First-principles data

Q: What does DFT-LDA give for a 2D form of Cd2AsPSe6 (R3, rhombohedral) (2-layer-thick film)?
A: The calculated direct band gap is 0.843 eV.

Q: What does r2SCAN meta-GGA give for PdSeS (Pca21, orthorhombic) (remark: doubtful: it relaxed to a cell whose proportions differ from the given one's by over 8%)?
A: The calculated direct band gap is 1.124 eV.
Experiment gives PdSeS (alloy, Pbca) a band gap of 0.65 eV.